Computed values

According to DFT-r2SCAN, NbHfCN [I-4m2] has a volumetric mass density of 10.69 g/cm^3, a mean nearest-neighbor separation of 2.214 angstrom, a cell length a of 4.509 angstrom, a cell length c of 9.086 angstrom and a Nb-site bond length averaged over the 6 nearest neighbours of 2.263 angstrom.
At the DFT-r2SCAN level, Rb2K3AgO2Te [Pmm2] (+2% biaxial strain in the (100) plane) shows a distance from potassium to the furthest atom in its first coordination sphere of 2.834 angstrom and a relative change in the (100) interplanar spacing of -1.132 %.
According to DFT-r2SCAN, Sr2CuInO3S [P4/nmm] (+0.8% isotropic strain within the (001) plane) (remark: without LO-TO splitting) has a maximum zone-center phonon frequency (no LO-TO splitting) of 633 1/cm.
At the DFT-PBEsol level, YSc2InN4 [I4/mmm] shows an atomic volume of 12.4 A^3/atom.
At the HLE17 level, B4PAsSb2 [Pmm2] (under 6 GPa pressure) shows a theoretical VBM–CBM gap of 0.79 eV.
According to DFT-HSE06, SrMg5N2Sb2 [I4/mmm] (remark: doubtful: it includes the strain energy of another functional's geometry) has a mixing energy relative to Sr3NSb and Mg3NSb in the Pm-3m structure of 77.13 meV atom⁻¹.
At the DFT-r2SCAN level, ZnAg3Zr4Bi4 [I4mm] (on the lattice of Mg3ZnZr4Bi4) shows a theoretical VBM–CBM gap of 0.00 eV.
According to DFT-HSE06, NaOsF6 [R-3m] has a formation enthalpy of -2.19 eV atom⁻¹.
According to PET-OMAD-S (machine-learned potential), ordered W0.375Mo0.625 [P-4m2] has a Voigt–Reuss–Hill shear modulus of 102.5 GPa, a polycrystalline Young's modulus (Hill) of 273.4 GPa, a second-order elastic constant C11 of 405.7 GPa, a second-order elastic constant C12 of 220.1 GPa, a second-order elastic constant C13 of 193.9 GPa and a second-order elastic constant C33 of 434.2 GPa.
According to optB86b-vdW, Os2Se5 [C2/m] (remark: doubtful) has an electronic density of states near the Fermi level (within about 0.2 eV) of 0.444 states/eV per atom.
At the DFT (LDA) level, CaMgPd2O6 [Amm2] (remark: doubtful) shows a hole conductivity effective mass (directional harmonic mean) of 2.242 m_e.
According to MACE-MPA-0 (machine-learned potential), Ti4NiGaC2 [P-6m2] has a lowest zone-center optical phonon frequency (negative if imaginary) of 66.68 1/cm.
According to MVS, FrKAg2Te2 [P-3m1] has an effective mass of electrons of 0.19 m_e.
According to HSEsol, hexagonal Ga2S3 [P61] (+2% biaxial strain in the (11-20) plane, other dimensions held) has a theoretical minimum direct energy gap of 2.728 eV. Experimentally, unstrained Ga2S3 (monoclinic, Cc) has a band gap of 3.05 eV (single crystal, 300 K, thermoreflectance).
According to DFT-PBEsol, Ti2Ru2C3N [Cmmm] (keeping the Ti2Nb2C3N lattice) has an electronic density of states near the Fermi level (within about 0.2 eV) of 0.665 states/eV per atom.
At the GFN1-xTB (tight binding) level, silicon carbide [C2/m] (uniaxial [100] strain of -3.6%) shows a theoretical minimum direct energy gap of 0.801 eV. As measured, unstrained SiC (3C, F-43m) has a smallest direct gap of 5.8 eV (X5v-X1c critical point transition, assigned with band calculation, reflectivity).
At the DFT-PBEsol level, Nb3VFe4Sb4 [P-43m] shows an average κL at room temperature of 17.61 W m-1 K-1 and an average κL at room temperature (isotopically pure) of 17.72 W m-1 K-1.
According to BEEF-vdW, RbKAuBi [P2_1/m] has a theoretical VBM–CBM gap of 0.76 eV.
At the r²SCAN+rVV10+SOC level, Mg2Cd2HgTe5 [R3m] shows an atomic volume of 34.1 A^3/atom.
According to LAK, silver astatide [F-43m] has an atomic volume of 41.2 A^3/atom.
At the DFT-PBEsol level, CdHg2ZnS4 [Cm] shows a lowest zone-center optical phonon frequency (negative if imaginary) of 23.94 1/cm.
According to HSE12, Zr2SSe2Te [Pm] (uniaxial [001] strain of +1.6%) has a theoretical minimum direct energy gap of 0.801 eV.
At the DFT-r2SCAN level, Co2AlGe2 [P-3m1] (keeping the Co2AlSi2 lattice) shows a phonon-limited basal-plane resistivity at room temperature of 7.972 μΩ·cm, a phonon-induced electrical resistivity in the c direction at room temperature of 11.40 μΩ·cm, a dimensionless electron–phonon coupling λel-ph of 0.170 and an electronic mean free path ℓ at room temperature of 17.66 nm.
At the DFT-r2SCAN level, Ca2Zn [I4/mcm] (remark: doubtful: the k-mesh, or the interpolation on it, may be too coarse) shows a highest zone-center phonon frequency of the computed cell of 176.5 1/cm.
At the DFT-HSE06 level, MgSc2CSn [P4/mmm] shows an electronic density of states near the Fermi level (within about 0.4 eV) of 0.096 states/eV per atom.
According to DFT-HSE06, CdZnHg2STe3 [Amm2] has an atomic volume of 31.2 A^3/atom.
According to r²SCAN+rVV10, MnNi5 [Cmmm] (under +2.25% shear between [100] and [010]) has an electronic density of states near the Fermi level (within about 0.2 eV) of 0.657 states/eV per atom, a spin polarization P close to the Fermi level of -55.01 %, a largest local spin magnetic moment μ_spin of 3.585 Bohr magnetons, a strain energy of 2.611 meV atom⁻¹ and a stress in shear of 3.382 GPa.
At the BLYP level, ScAl5N6 [P-4m2] (+0.8% isotropic strain within the (110) plane) shows a theoretical minimum direct energy gap of 2.916 eV.
At the rSCAN level, AlB2-type manganese diboride [P6/mmm] shows a net magnetic moment μ of 0.00 μ_B/atom. As measured, it has a saturation moment per atom of 0.0833 μB (AlB2 type, bulk magnetic measurements).
At the rVV10 level, Ta2TiIr [Fm-3m] shows an electronic density of states near the Fermi level (within about 0.2 eV) of 0.726 states/eV per atom, an average vF of 3.845 10⁵ m/s, a Voigt–Reuss–Hill shear modulus of 79.47 GPa, a polycrystalline Young's modulus (Hill) of 212.3 GPa, a second-order elastic constant C11 of 323.2 GPa and a second-order elastic constant C12 of 161.5 GPa.
At the DFT-PBEsol level, Na2HgSe2 [I4/mmm] (+0.8% biaxial strain in the (001) plane) shows a mean electronic dielectric constant ε∞ of 4.602, a n_avg (long-wavelength limit, mean over directions) of 2.145 and a lowest zone-center optical phonon frequency (negative if imaginary) of -25.69 1/cm.
At the HISS level, CsMg4PAs2 [P4/mmm] shows a theoretical VBM–CBM gap of 2.21 eV.